When SiGeO4 (P2_1, monoclinic) is calculated with PBE (remark: doubtful: it includes the strain energy of another functional's geometry), the formation energy is -2.13 eV/atom.
We ran LDA on indium silver oxide (InAgO) (Cmme, orthorhombic) (remark: doubtful: it includes the strain energy of another functional's geometry) and found that its formation energy is -0.42 eV/atom.
We ran PET-OMat-S (machine-learned potential) on molybdenum silicide (Mo3Si) (Fm-3m, cubic) (at the lattice parameters of Fe3Si) (remark: without LO-TO splitting) and found that its highest optical phonon frequency at Γ is 509 cm⁻¹.
We ran LDA on mercury zinc selenide (HgZnSe2) (P3m1, trigonal) (+1.6% isotropic strain within the (10-10) plane) and found that its atomic volume is 25.2 Å³/atom.
When Sn2CGe (P-4m2, tetragonal) is calculated with PBEsol+SOC (remark: doubtful: it includes the strain energy of another functional's geometry), the formation energy is 0.60 eV/atom.
When W2Si (I4/mcm) is calculated with optB88-vdW, the density of states within about 0.2 eV of the Fermi energy is 0.582 states/eV per atom.
When intermetallic CuAl (Pm-3m, cubic) (at the lattice parameters of NiAl) is calculated with AM05, the density of states within about 0.2 eV of the Fermi energy is 0.275 states/eV per atom, the average band velocity magnitude at EF is 8.744 10⁵ m/s, the C11 is 193.6 GPa, the C12 is 196.1 GPa and the C44 is 97.95 GPa.
We ran RPBE on fluorite-type CoSi2 and found that its electronic DOS g(EF) is 0.357 states/eV per atom and its average band velocity magnitude at EF is 7.321 10⁵ m/s.
We ran PBE on scandium aluminum nitride (ScAlN2) (Pna2_1, orthorhombic) and found that its formation energy is -1.50 eV/atom.
We ran PBE on ZrTiS4 (I-4m2) and found that its computed band gap is 0.00 eV.
When intermetallic AgCoAl (R3m, rhombohedral) is calculated with SevenNet-l3i5 (machine-learned potential), the atomic volume is 14.9 Å³/atom.
We ran PBEsol on PdTe2 (P-3m1) (at 3 GPa) (remark: doubtful) and found that its average band velocity magnitude at EF is 6.645 10⁵ m/s.
When hafnium tin oxide (HfSnO4) (Cmmm, orthorhombic) ([100] axis strained uniaxially by +1%) is calculated with PBE, the lowest optical-branch frequency at the BZ center (negative for an imaginary mode) is 115.9 cm⁻¹ and the average electronic part of the relative permittivity is 4.538.
When B6P (R-3m) is calculated with RPBE+D3, the formation energy is -0.33 eV/atom. Measurements on B6P (R-3m) find a formation enthalpy of -129.7 kJ/mol (298 K, from white phosphorus; uncertainty up to 25 kcal/mol; assumed Debye temperature used, vapour equilibrium).
We ran HSE06@PBE on indium aluminum nitride (InAlN2) (P3m1, trigonal) and found that its computed smallest direct gap is 1.221 eV. Experiment gives Al0.5In0.5N (alloy, wurtzite, P63mc) an optical gap of 2.56 eV (film, sputtered on sapphire, degenerate n-type 10^20-10^21 cm-3, Burstein-Moss shifted).
When NbWN2Cl2 (Cm, monoclinic) (+1.2% isotropic strain within the (100) plane) is calculated with PBE+D3(BJ), the longest center-to-vertex distance in the W coordination polyhedron is 1.988 Å and the strain perpendicular to the (100) plane is 0.106 %.
When Sc2Al3B3N8 (Pm, monoclinic) (4 GPa) is calculated with r2SCAN, the electron effective mass m* is 1.52 mₑ.
When FePtPdNi (Cmmm) is calculated with EAM (force field), the atomic volume is 12.8 Å³/atom.
We ran r2SCAN on Ag2CrSiO5 (P4/nmm, tetragonal) and found that its maximum site-projected spin moment is 2.580 Bohr magnetons.
We ran PBE on tantalum tungsten titanium nitride (TaWTiN3) (Cm, monoclinic) (+1% strain along the [010] axis, no transverse cell relaxation) and found that its energy relative to the unstrained structure is 1.713 meV atom⁻¹ and its uniaxial stress (+ tensile, − compressive) is 6.004 GPa.
We ran SevenNet-0 (machine-learned potential) on CrMoN2 (Pmm2) (-1.5% biaxial strain in the (001) plane) and found that its atomic volume is 9.3 Å³/atom.
When In2Sb2SeTe5 (R3m, rhombohedral) (at the lattice parameters of Bi2Sb2SeTe5) is calculated with PBE+D3(BJ), the mean nearest-neighbour (NN) spacing is 2.975 Å and the average In-site bond length (6 nearest neighbors) is 2.985 Å.
We ran r2SCAN on vanadium nitride (VN) (P6_3mc, hexagonal) and found that its C13 is 208.4 GPa, its C33 is 528.1 GPa, its C44 is 48.44 GPa, its Poisson's ratio (Hill) is 0.375, its longitudinal wave velocity of the polycrystalline aggregate is 8.114 km/s and its polycrystalline transverse sound velocity is 3.629 km/s. Experiment gives VN (Fm-3m) a Poisson's ratio of 0.256 (film, VRH average of measured elastic constants).
We ran rigid-ion Morse (force field) on Ni2GeO4 (Fd-3m) (-0.75% biaxial strain in the (001) plane) and found that its atomic volume is 10.1 Å³/atom.